DFT results

| Crystal | Space group | Method | Volume [Å³ per atom] | experiment |
|---|---|---|---|---|
| hexagonal lanthanum sesquioxide | #164 | GGA-PBEsol | 16 | La2O3 (Ia-3): volume 18.62 Å³/atom (diffraction) |